DFT results

We ran PBEsol on AuIrSe<sub>2</sub> [R-3m] and found that its lowest optical phonon at the zone centre (negative if imaginary) is 64.24 cm⁻¹.
We ran PBEsol on TaMo6 [R-3m] (-1% biaxial strain in the (0001) plane) and found that its density of states within about 0.2 eV of the Fermi level is 0.496 states/eV per atom, its energy relative to the unstrained cell is 4.019 meV/atom and its mean in-plane stress, positive in tension is -4.210 GPa.
We ran HISS on Cs<sub>2</sub>MoCl<sub>4</sub>Br<sub>2</sub> [I4/mmm] and found that its net magnetic moment is 0.22 μB per atom.
We ran PET-MAD-S 1.6 (machine-learned potential) on LiCu<sub>3</sub>TiSe<sub>4</sub> [P-43m] and found that its longitudinal speed of sound in a polycrystal is 3.858 km/s, its transverse speed of sound in a polycrystal is 2.019 km/s and its elastic Debye temperature is 244.5 K.
We ran HSE06 on ScIr<sub>2</sub>AgB<sub>2</sub> [Cmmm] and found that its density of states within about 0.2 eV of the Fermi level is 0.311 states/eV per atom.
In experiments on Hf0.5Ti0.5O2 (columbite-type (alpha-PbO2), disordered cations, Pbcn), the bulk modulus is 147 GPa (ceramic, 300 K, high-pressure x-ray diffraction). We ran r2SCAN on ordered Hf<sub>0.5</sub>Ti<sub>0.5</sub>O<sub>2</sub> [P2/c] and found that its bulk modulus is 200 GPa.
We ran optB88-vdW on Zr<sub>2</sub>PdSb<sub>3</sub> [P-4m2] and found that its volume is 22.8 Å³ per atom.
We ran r2SCAN on AuInO<sub>2</sub> [R-3m] and found that its calculated smallest direct gap is 1.381 eV.
We ran PBEsol on ScAgS<sub>2</sub> [P3m1] and found that its elastic Debye temperature is 271.6 K.
We ran r2SCAN on Mg<sub>5</sub>Ti<sub>3</sub> [I4/mmm] and found that its volume is 19.7 Å³ per atom.
We ran PBEsol on Ti<sub>2</sub>CN [Pnnm] and found that its resistivity at 300 K is 50.6 μΩ cm.
We ran PET-MAD-S 1.6+D3(BJ) (machine-learned potential) on ordered In<sub>2</sub>Se<sub>1.5</sub>S<sub>1.5</sub> [Cm] and found that its volume is 24.3 Å³ per atom.